CoNiSi₂W₂ [R3̄m] / DFT-r2SCAN / net moment: 0.3 μB/atom
Co₂K₄O₅Rb₂ [P4₂/mnm] / PBE+U / net moment: 0.0 μB/atom
AsMnRu [P6̄2m], P = 1.5 GPa / DFT-PBE / net moment: 1.3 μB/atom; vs measured: AsMnRu (Fe2P type, P-62m) at ambient pressure: saturation moment per atom = 1.3 μB
MoSe₆TaV₂ [R3] / DFT-PBE (remark: doubtful) / net moment: 0.3 μB/atom
L10 FePt, P = 20 GPa / vdW-DF2 / net moment: 1.6 μB/atom; vs measured: FePt (P4/mmm) at ambient pressure: net moment = 1.7 μB/atom
Cl₂Fe, freestanding sheet / rVV10 / net moment: 1.3 μB/atom
Co₃Mn [R3̄m], ε_biax = -1.5% in the (0001) plane, all other strains zero / revPBE / net moment: 2.0 μB/atom; vs measured: unstrained Co0.75Mn0.25 (alloy, Fm-3m): saturation moment per atom = 0.5 μB (magnetisation)
bcc Fe [Im-3m] / DFT-r2SCAN / net moment: 2.6 μB/atom; vs measured: saturation moment per atom = 2.2 μB (bcc)